| crystal | symmetry | case | functional | remark | result | expt. |
|---|---|---|---|---|---|---|
| (010)-oriented monoclinic ordered SnS0.5Te0.5 surface | Cm | slab thickness = 6.4 Å | PBEsol | - | mean distance to the nearest neighbour 2.680 Å; distance between the film's outermost nuclei 4.452 Å; shortest distance between two atoms 2.439 Å | - |
| ordered In0.5Al0.5N | - | slab model of the (11-20) surface, thickness t ≈ 8 Å (ordered-cell indices) | PBE | - | ionization energy 5.15 eV | - |
| MoGeSi | I4mm | (100) surface, 6.5 Å film | PBE | doubtful: it includes the strain energy of another functional's geometry | surface energy 2.28 J/m2 | - |
| trigonal ordered Sc0.5Al0.5Hf0.5Zr1.5N | P3m1 | - | PBEsol | - | volume 16.8 Å³/atom | - |
| (110)-oriented cubic PbZn surface | Pm-3m | slab thickness = 7.8 Å | PBE | - | density of states within about 0.2 eV of the Fermi level 0.526 states/eV per atom | - |
| (11-20)-oriented hexagonal MoN2Ti surface | P-6m2 | slab thickness = 4.3 Å | PBEsol | - | mean distance to the nearest neighbour 2.025 Å; distance between the film's outermost nuclei 2.678 Å; shortest distance between two atoms 1.981 Å | - |
| ordered Zr0.75Hf0.25Se2 | - | two-dimensional crystal | r2SCAN | - | lattice constant a 3.799 Å; lattice constant b 10.64 Å; height between the outermost atoms 6.064 Å | - |
| cubic Mg4O8PbSn | F-43m | - | PBE | - | mean electron effective mass 0.17 m_e | - |
| calcite-type AlBO3 | - | - | MACE-MPA-0 (machine-learned potential) | - | formation energy -2.87 eV/atom | - |
| (100)-oriented α-cristobalite-like CO2 surface | P41212 | slab thickness = 4.0 Å | PBE0@PBE | - | ionization energy 9.64 eV | - |
| Li2TaNbO6 | R3 | neutral O vacancy (site 1 of 2), 40-atom cell, from the pure elements | PBE | doubtful: it includes the strain energy of another functional's geometry | formation energy 6.16 eV | - |
| ThPd | Pnma | Au substituting for Pd, 1 in 16 | PBEsol | - | density of states within about 0.4 eV of the Fermi level 0.889 states/eV per atom | - |
| Hf5NbC6 | C2/m | - | PBE | - | shortest distance between two atoms 2.280 Å | - |
| In2Ga2As3Sb | R3m | - | PBEsol | - | formation energy -0.19 eV/atom | - |
| rhombohedral Al4CoNiRu2 | R-3m | neutral Ni_Co center, 32-atom supercell, elemental reference states | PBE | doubtful: it includes the strain energy of another functional's geometry | formation energy -0.25 eV | - |
| cubic C3GeSi4 | P-43m | P_Si center, substituted fraction x = 1/32 | LDA | doubtful: it includes the strain energy of another functional's geometry | substitution energy 0.31 eV | - |
| rock-salt HfN | Fm-3m | (001) surface, 20.4 Å film | PBE | - | work function 2.23 eV | HfN (Fm-3m): work function 3.7 eV |
| GaAl3As4 | P-3m1 | (11-20) surface, 7.5 Å film | PBEsol | - | density of states within about 0.2 eV of the Fermi level 0.281 states/eV per atom | - |
| bcc K | - | - | PBEsol | doubtful | volume 68.5 Å³/atom | volume 72.23 Å³/atom (78 K, diffraction) |
| rhombohedral Br3Cl3PtRb2 | R3m | - | HSE06@PBE | - | calculated band gap 2.71 eV | - |
| (100)-oriented orthorhombic Ge2NiPd surface | Pmn21 | slab thickness = 5.3 Å | LDA | - | density of states within about 0.2 eV of the Fermi level 0.450 states/eV per atom | - |
| (001)-oriented scheelite-type BaO4W surface | - | slab thickness = 9.7 Å | PBE | - | mean distance to the nearest neighbour 1.964 Å; distance between the film's outermost nuclei 8.322 Å; shortest distance between two atoms 1.789 Å | - |
| (11-20)-oriented 2H-AlAuO2 surface | P63/mmc | slab thickness = 4.4 Å | AM05 | doubtful: it includes the strain energy of another functional's geometry | surface energy 1.64 J/m2 | - |
| Al3V3N8 | P-6 | - | PBEsol | doubtful | density of states within about 0.4 eV of the Fermi level 0.161 states/eV per atom | - |
| (100)-oriented orthorhombic ordered PtGe0.5Si0.5 surface | Pmma | slab thickness = 9.8 Å | r2SCAN+rVV10 | - | density of states within about 0.2 eV of the Fermi level 0.157 states/eV per atom | - |
| MgZnIn4O8 | F-43m | - | PBEsol | - | mean electron effective mass 0.20 m_e | - |
| GeSiW | - | slab model of the (100) surface, ca. 8 Å thick, outermost germanium exchanged for titanium | LDA | - | work function 4.40 eV | - |
| MgCd4Se2Te3 | I-4m2 | (100) surface, 9.0 Å film | r2SCAN | - | calculated smallest direct gap 1.871 eV | - |
| trigonal Bi5SbTe6 | P3m1 | neutral V_Te center (site 6 of 6), 36-atom supercell, elemental reference states | r2SCAN+D3(BJ) | doubtful: it includes the strain energy of another functional's geometry | formation energy 2.09 eV | - |
| orthorhombic O8Sn3Zr | Immm | neutral V_O center (site 1 of 3), 24-atom supercell, elemental reference states | PBEsol | - | formation energy 4.44 eV | - |
| (11-20)-oriented rhombohedral AlInO4Zn surface | R3m | slab thickness = 8.2 Å | PET-OMat-S (machine-learned potential) | - | surface energy 1.05 J/m2 | - |
| (001)-oriented orthorhombic C3NbTa2 surface | Immm | slab thickness = 14.2 Å | PBE | - | density of states within about 0.2 eV of the Fermi level 0.420 states/eV per atom | - |